Task: estimate the PBEsol result for Sn2Sc6SiTe3 (No. 12) (P = 1.5 GPa).
Answer: volume 23.3 Å³ per atom

Task: estimate the OFR2 result for C15 NbCo2 (Fd-3m).
Answer: density of states within about 0.2 eV of the Fermi level 1.534 states/eV per atom

Q: What does r2SCAN give for InCu4Co (No. 216) (remark: not the ground state; doubtful)?
A: The bulk modulus is 132 GPa.

Task: estimate the PET-OMat-S+D3(BJ) (machine-learned potential) result for InKS2 (No. 119).
Answer: lowest optical phonon at the zone centre (negative if imaginary) 76.91 cm⁻¹

Task: estimate the LDA result for Ga2ZnSe4 (No. 111) (lattice fixed to that of ZnIn2Se4).
Answer: theoretical smallest direct gap 0.488 eV
Experiment gives unstrained Ga2ZnSe4 (defective stannite, I-42m) a band gap of 2.32 eV (single crystal, 298 K, optical absorption).

Task: estimate the MACE-MPA-0 (machine-learned potential) result for PbLi2GeTe2SSe (No. 8).
Answer: energy of formation -0.62 eV per atom

Q: What does PBEsol give for CuLiS (No. 216)?
A: The hole mass (harmonic mean over directions) is 0.440 m_e, the shear modulus (Hill average) is 45.23 GPa, the Young's modulus (Hill average) is 113.6 GPa, the elastic constant C11 is 127.1 GPa and the elastic constant C12 is 52.62 GPa.

Task: estimate the rev-vdW-DF2 result for ordered W0.5Mo0.5Te0.5Se1.5 (No. 6).
Answer: mean electron mass 0.64 electron masses

Q: What does r2SCAN give for BiZnSr2As (No. 36)?
A: The hole mass (harmonic mean over directions) is 0.146 m_e.

Task: estimate the rVV10 result for WTaS2Se2 (No. 156) (+3% biaxial strain parallel to (0001)).
Answer: lowest optical phonon at the zone centre (negative if imaginary) 18.46 cm⁻¹

Task: estimate the PBEsol result for MgZn3Se2Te2 (P3m1) (remark: without LO-TO splitting).
Answer: top optical phonon 321 cm⁻¹

Q: What does LDA give for CaSbO2Cl (No. 11)?
A: The volume is 18.2 Å³ per atom.

Q: What does PBEsol give for Pt2Hf3 (No. 164)?
A: The density of states within about 0.2 eV of the Fermi level is 0.942 states/eV per atom, the shear modulus (Hill average) is 24.43 GPa, the Young's modulus (Hill average) is 69.37 GPa, the elastic constant C11 is 203.1 GPa, the elastic constant C12 is 157.3 GPa and the elastic constant C13 is 118.5 GPa.

Task: estimate the HSE06 result for WSrMg2O6 (No. 12) (lattice fixed to that of Cd2SrWO6).
Answer: theoretical smallest direct gap 3.788 eV

Task: estimate the CHGNet 0.3.0 (machine-learned potential) result for A15 SnMo3 (No. 223).
Answer: volume 16.9 Å³ per atom

Task: estimate the r2SCAN result for LiIrBi2O6 (R3) (-1.2% biaxial strain in the (11-20) plane) (remark: without LO-TO splitting).
Answer: top optical phonon 634 cm⁻¹